DFT-HSE06 run on TlAgS [Cmcm] finished: computed band gap E_g = 1.48 eV
HSEsol run on rubidium gold selenide RbAuSe₂ [C2/c] finished: formation energy from the elements = -0.58 eV per atom
DFT-r2SCAN run on Sr2NiH4 [C2/m] finished: r2SCAN electronic dielectric constant = 5.88
DFT-PBE run on osmium oxide OsO₂ [I4/m], compare: structure finished: PBE-optimized volume = 11.72 Å³/atom, GGA-PBE formation energy E_form = -0.807 eV per atom [lab value: OsO2 (P42/mnm): volume = 10.75 Å³/atom (diffraction), formation enthalpy = -295.8 kJ/mol (298.15 K, solid-electrolyte emf with DSC heat capacity)]
r2SCAN+rVV10 run on cesium copper bromide CsCuBr₂ [C2/c] finished: formation energy from the elements = -1.21 eV per atom
a test of r2SCAN's magnetic order (no splitting calculated) run on V₃O₂F₄ [P4₂/mnm] finished: average altermagnetic splitting ⟨ΔE⟩ from HSE06 = 0.000 eV
DFT-r2SCAN run on Co13Ge3 [Pm-3m] finished: net magnetic moment μ = 1.36 μ_B/atom
DFT-r2SCAN run on Si₃B₄O₁₂ [R3] finished: r2SCAN electronic dielectric constant = 1.54
DFT-r2SCAN run on BC₆ [R-3] finished: mean atomic volume = 6.0 Å³/atom
PBE0 run on lithium strontium fluoride LiSrF₃ [R-3c] finished: formation energy from the elements = -3.63 eV per atom
r2SCAN+U run on sodium manganese oxide NaMn₂O₄ [C2/m] (remark: the magnetic order is undecided) finished: maximum on-site magnetic moment = 3.10 μB, μ_0M_s = 1.08 T, modulus of the electron spin polarization P(E_F) = 100 %, ferromagnetic stabilization energy relative to the lowest competing magnetic order = 1 meV per magnetic atom
r2SCAN+rVV10 run on francium iron selenide FrFeSe₂ [C2/c] finished: net magnetic moment μ = 0.00 μ_B/atom
DFT-r2SCAN run on calcium gadolinium niobium nitride Ca₃Gd₂Nb₅N₁₀ [R-3m] finished: signed distance to the hull of all other phases (positive above) = 38 meV per atom
r2SCAN+rVV10 run on lanthanum thorium hydride LaTh₂H₆ [P-3m1] finished: ρ = 8.04 g/cm³, crystal binding energy relative to isolated atoms = 4.11 eV per atom, DOS(E_F) = 0.187 per eV per atom
DD-r2SCANH with spin-orbit coupling run on YTh2SiN5 [P4/ncc] finished: DD-r²SCANH E_g(min. direct) − E_g(fundamental) = 0.00 eV
DFT-r2SCAN run on strontium osmium oxide SrOs₂O₆ [Pmma] finished: ρ = 8.16 g/cm³, signed distance to the hull of all other phases (positive above) = 71 meV per atom, crystal binding energy relative to isolated atoms = 5.51 eV per atom